DFT results

Formula; Space group; Case; Functional; Remark; Result; experiment
PbAl2HfO6; P4/mmm; -; GW (G₀W₀@PBEsol); -; computed Eg 3.5 eV; -
Pb2SSe; R-3m; at 4.5 GPa; GGA-PBEsol; -; computed Eg 0.0 eV; PbS0.5Se0.5 (alloy, Fm-3m) at ambient pressure: band gap 0.33 eV (300 K)
orthorhombic Li3Mg3Ag2; Amm2; -; PET-OMat-S (machine-learned potential); without LO-TO splitting; highest-frequency Γ mode without LO–TO splitting 362 1/cm; -
tetragonal Na3In2F5; I4/mmm; -; HSE; -; computed minimum direct band gap 2.504 eV; -